Fe2Co3Ni3 (Pmmm) (+4.5% biaxial strain in the (001) plane) was studied in PBE, where its total magnetic moment per atom equals 1.56 μ_B/atom.
CrPO5 (P4/n) was studied in vdW-DF-cx, where its total magnetic moment per atom equals 0.14 μ_B/atom.
Fe (Im-3m) (ε_biax = +1.6% in the (001) plane) was studied in r2SCAN, where its total magnetic moment per atom equals 2.49 μ_B/atom. Experimentally, unstrained Fe (bcc, Im-3m) has a saturation moment per atom of 2.2 μB.
NiPdCoFe (Pmmm) was studied in PBEsol, where its total magnetic moment per atom equals 1.39 μ_B/atom. When Fe0.25Co0.25Ni0.25Pd0.25 (alloy, Fm-3m) is measured, the saturation moment per atom is 1.478 μB (magnetization isotherm at 50 K).
Pd2IrFe (Fm-3m) was studied in rSCAN, where its total magnetic moment per atom equals 0.96 μ_B/atom.
Within r2SCAN, CsFeSe2O8 (P321) is found to have a total magnetic moment per atom of 0.00 μ_B/atom.
Within PBEsol, a two-dimensional structure of CoCr3S4Br4 (uniaxially strained by +2.4% along a shortest lattice vector) is found to have a total magnetic moment per atom of 0.75 μ_B/atom.
Within r2SCAN, Fe5AgF12 (Cmmm) is found to have a total magnetic moment per atom of 0.25 μ_B/atom.